Calculated properties

| Compound | Space group | System | Functional | Result | observed |
|---|---|---|---|---|---|
| Pb4MgS5 | R-3m | - | r2SCAN+rVV10 | net moment 0.00 μB per atom | - |
| palladium diarsenide | Pnnm, orthorhombic | - | r2SCAN | volume 18.8 Å³ per atom | PdAs2 (Pa-3): volume 17.81 Å³/atom (diffraction) |
| CaRhIn2 | Cmcm | (170) surface | r2SCAN | surface energy 0.90 J/m² | - |
| orthorhombic lanthanum gallate | - | wavelength: 193, thickness: 2000, diameter: 80, bias: 5, gap: HSE06, bands: semilocal | a photodiode's simulation (drift-diffusion, with HSE06's gap and AMSET on r2SCAN's bands) | photodiode bandwidth 3.91 GHz; quantum efficiency at 193 nm 100 %; bandwidth-efficiency product 3.91 GHz; saturation current density 933.2 A/cm² | - |